{"formula": "GeBi2Te4", "sg": "R3m", "xc": "DFT (LDA)", "volume [Å³/atom]": 31, "experimental value": "GeBi2Te4 (R-3m): volume 29.61 Å³/atom (diffraction)"}
{"formula": "W3MoS4Se4", "sg": "Pm", "xc": "PBE+D3(BJ)", "volume [Å³/atom]": 19}
{"formula": "GeN8Si5", "sg": "Pm, monoclinic", "case": "biaxially strained by +2% in the (001) plane", "xc": "DFT-PBE", "volume [Å³/atom]": 11}
{"formula": "Sn3CGe2", "sg": "I-4m2", "case": "+4.5% uniaxial strain along [110]", "xc": "PET-OMAD-S (machine-learned potential)", "volume [Å³/atom]": 24}
{"formula": "CdI2-type hafnium diselenide", "case": "biaxially strained by +1% in the (0001) plane", "xc": "vdW-DF2", "volume [Å³/atom]": 28}
{"formula": "FeIn4MnO8", "sg": "F-43m, cubic", "case": "biaxially strained by +2% in the (001) plane", "xc": "DFT-PBEsol", "remark": "not the ground state", "volume [Å³/atom]": 13}
{"formula": "O6PbRu2Sr", "sg": "I-42m, tetragonal", "case": "biaxially strained by +0.5% in the (001) plane", "xc": "MACE-MPA-0 (machine-learned potential)", "volume [Å³/atom]": 13}
{"formula": "CoLi8O6", "sg": "P63cm, hexagonal", "xc": "CHGNet 0.3.0 (machine-learned potential)", "volume [Å³/atom]": 10}
{"formula": "Ga2AlP2Sb", "sg": "P3m1", "xc": "PBE+D3(BJ)", "volume [Å³/atom]": 23}
{"formula": "Ga2STe", "sg": "P-6m2, hexagonal", "case": "biaxially strained by +1.5% in the (0001) plane", "xc": "r2SCAN+rVV10", "volume [Å³/atom]": 26}
{"formula": "AgFeNa3O3", "sg": "Cc, monoclinic", "xc": "PBE+U", "volume [Å³/atom]": 16}
{"formula": "Si2TaTi", "sg": "R-3m, rhombohedral", "case": "biaxially strained by -1% in the (0001) plane", "xc": "DFT-PBE", "volume [Å³/atom]": 17}
{"formula": "CaPd5", "sg": "P6/mmm, hexagonal", "xc": "MACE-MPA-0 (machine-learned potential)", "volume [Å³/atom]": 19, "experimental value": "volume 16.15 Å³/atom (diffraction)"}
{"formula": "α-Sn", "sg": "Fd-3m", "xc": "PET-OMat-S (machine-learned potential)", "volume [Å³/atom]": 37, "experimental value": "volume 34.19 Å³/atom (diffraction)"}
{"formula": "ZrVC2", "sg": "C2/m", "case": "-0.8% uniaxial strain along [100]", "xc": "DFT (r2SCAN)", "volume [Å³/atom]": 11}
{"formula": "Ge5Si11", "sg": "Pm, monoclinic", "case": "biaxially strained by -0.5% in the (001) plane", "xc": "DFT-PBEsol", "volume [Å³/atom]": 21}
{"formula": "Ta3GeO8", "sg": "I-42m", "xc": "MACE-MPA-0 (machine-learned potential)", "volume [Å³/atom]": 12}
{"formula": "AgIn", "sg": "P3m1", "case": "+0.8% biaxial strain in the (0001) plane", "xc": "DFT-PBEsol", "volume [Å³/atom]": 20}
{"formula": "Li2NbO6Ta", "sg": "R3, rhombohedral", "xc": "DFT-PBE", "volume [Å³/atom]": 11}
{"formula": "rocksalt tin telluride", "sg": "Fm-3m, cubic", "xc": "SevenNet-0 (machine-learned potential)", "volume [Å³/atom]": 33, "experimental value": "volume 31.55 Å³/atom (diffraction)"}
{"formula": "NaLiTe2", "sg": "P63/mmc", "xc": "DFT-PBEsol", "volume [Å³/atom]": 27}
{"formula": "Al2CuPt", "sg": "P2/m, monoclinic", "case": "biaxially strained by -1.5% in the (001) plane", "xc": "DFT-PBEsol", "volume [Å³/atom]": 14}
{"formula": "palladium", "xc": "DFT (r2SCAN)", "volume [Å³/atom]": 15, "experimental value": "volume 14.75 Å³/atom (diffraction)"}
{"formula": "CDy2Mn3Sm3", "sg": "P63/mcm, hexagonal", "xc": "DFT-PBE", "volume [Å³/atom]": 24}